SnHfS4, 2D sheet, lattice parameters set to SnPtS4 values by optB88-vdW => ionization energy 6.51 eV
Sb2SSeTe in R3m by GW (G0W0@PBE) (remark: doubtful: the step to a band edge, which was taken from another method's bands, may not hold here) => theoretical electronic band gap 0.28 eV
tetragonal SrSnN2 in P4/nmm, #129 by GGA-PBE => lattice constant a 4.017 Å, lattice constant c 8.491 Å, crystallographic density Dx 5.679 g/cm3, mean nearest-neighbour distance 2.192 Å
orthorhombic In2Ga4AlSb7 in Imm2, #44 by GGA-PBEsol => V/N 30.4 Å³ per atom
alpha-BeCl2 by PBEsol+D3(BJ)+SOC => theoretical minimum direct band gap 6.485 eV
trigonal YScInN3 in P3m1, #156 by WC => electron band mass 0.46 m₀
L12 Pt3Mn, spins antiparallel between neighbouring (111) planes by GGA-PBE => crystallographic density Dx 17.52 g/cm3, mean nearest-neighbour distance 2.779 Å
trigonal HfNbAlC in P-3m1, #164, +3% [0001] uniaxial strain, lateral dimensions fixed by GGA-PBEsol => electronic DOS in a window of about ±0.2 eV centered on the Fermi energy 0.333 states/eV per atom, E_strained − E_unstrained 10.92 meV atom⁻¹, longitudinal stress in uniaxial tension (+) or compression (−) 7.825 GPa
monoclinic PbS2O5 in P2_1/c, #14, (001) plane strained biaxially by +3% by TPSS (remark: doubtful) => electron band mass 1.56 m₀
monoclinic ZnSb4 in P2_1/c, #14 by GGA-PBE => crystallographic density Dx 5.903 g/cm3, mean nearest-neighbour distance 2.773 Å, lattice constant a 6.047 Å, b-axis length 5.923 Å, lattice constant c 8.679 Å, ∠(a, c) of the conventional cell 90.86 °
CdZnSSe in R3m, -0.5% biaxial strain in the (0001) plane by PET-OMat-S (machine-learned potential) => E_strained − E_unstrained 0.343 meV atom⁻¹, half-trace of the in-plane stress tensor (compression negative) -0.460 GPa
rhombohedral Cd2PCl in R3m, #160 by PBE+D3(BJ) => wavenumber of the lowest-lying optical phonon at the Brillouin zone centre (negative if imaginary) 30.99 cm-1
BaO in P4/nmm, on the lattice of PbO by r2SCAN+D3(BJ) => hole effective mass mh* harmonically averaged over directions 1.486 m₀
trigonal TaTiCrC in P-3m1, #164 by LDA => V/N 12.4 Å³ per atom
orthorhombic K2PbO3 in Cmcm, #63 by GGA-PBEsol (remark: doubtful) => hole effective mass mh* harmonically averaged over directions 2.051 m₀
Ti3NbB4 in Pm, -3.6% biaxial strain in the (010) plane by MACE-MPA-0 (machine-learned potential) => E_strained − E_unstrained 43.84 meV atom⁻¹, half-trace of the in-plane stress tensor (compression negative) -19.16 GPa
rhombohedral Cs2Al2SO3 in R-3m, #166, (0001) plane strained biaxially by +1.5% by HSE06@PBE => theoretical minimum direct band gap 4.538 eV
tetragonal WMoO6 in P4cc, #103, (100) plane strained biaxially by -0.5% by CHGNet 0.3.0 (machine-learned potential) (remark: without LO-TO splitting) => highest-frequency Γ mode without LO–TO splitting 994 cm-1
RuSi in P63/mmc, at 4.5 GPa by GGA-PBEsol (remark: doubtful: it includes the strain energy of another functional's geometry) => H − H(P213) 334.3 meV atom⁻¹
tetragonal NiFe in P4mm, #99, (001) plane strained biaxially by -0.5% by GGA-PBE => lattice constant a 2.492 Å, lattice constant c 14.49 Å, crystallographic density Dx 8.453 g/cm3, mean nearest-neighbour distance 2.492 Å, shortest Fe–neighbor distance in the first coordination shell 2.492 Å, longest Fe bond length in the first coordination shell 2.608 Å; vs experimental value: unstrained NiFe (tetrataenite, P4/mmm): density = 8.275 g/cm³ (calculated from cell)
monoclinic Hf3Nb3CrN7 in Cm, #8, (010) plane strained biaxially by +0.75% by LDA => V/N 10.6 Å³ per atom
orthorhombic Pb2ZrSnO6 in Amm2, #38, (100) plane strained biaxially by -0.75% by GGA-PBEsol => longest O bond length in the first coordination shell 2.157 Å, ε⊥ (normal to the (100) plane) 0.533 %
trigonal Se in P3_121, #152 by GGA-PBE (remark: doubtful: it relaxed to a cell whose proportions differ from the given one's by over 8%; without LO-TO splitting) => highest-frequency Γ mode without LO–TO splitting 228 cm-1; vs experimental value: highest zone-centre phonon = 237 cm⁻¹ (Raman-active A1 mode)
tetragonal Hf2CoPt3Si4 in P-4m2, #115, (001) plane strained biaxially by +3% by GGA-PBE => V/N 15.8 Å³ per atom
Pd2NiPtGe4 in Pm, -2.4% biaxial strain in the (001) plane by GGA-PBEsol => lattice constant a 5.474 Å, b-axis length 3.499 Å, lattice constant c 6.258 Å, crystallographic density Dx 10.49 g/cm3, mean nearest-neighbour distance 2.423 Å, shortest Pt–neighbor distance in the first coordination shell 2.509 Å
MnPtSb in F-43m by GGA-PBEsol (remark: without LO-TO splitting) => highest-frequency Γ mode without LO–TO splitting 183 cm-1
tetragonal BaIrAgIn2 in I4mm, #107 by PET-MAD-S 1.6 (machine-learned potential) => V/N 25.1 Å³ per atom
tetragonal PbBiGaTe4 in I-4m2, #119 by GGA-PBEsol (remark: doubtful) => electronic DOS in a window of about ±0.2 eV centered on the Fermi energy 0.376 states/eV per atom
Cu3Au-type AuAg3 by MACE-MPA-0 (machine-learned potential) => V/N 18.0 Å³ per atom
hexagonal HfNbCN in P-6m2, #187 by GGA-PBE => electronic DOS in a window of about ±0.2 eV centered on the Fermi energy 0.408 states/eV per atom, mean Fermi speed 5.814 10⁵ m/s
monoclinic Hf2ZrCrC4 in C2/m, #12 by PET-OMat-S (machine-learned potential) => ΔHf -0.58 eV/atom
Zr3CN2 in C2/m, on the lattice of Ti3CN2 by BLYP => electronic DOS in a window of about ±0.4 eV centered on the Fermi energy 0.227 states/eV per atom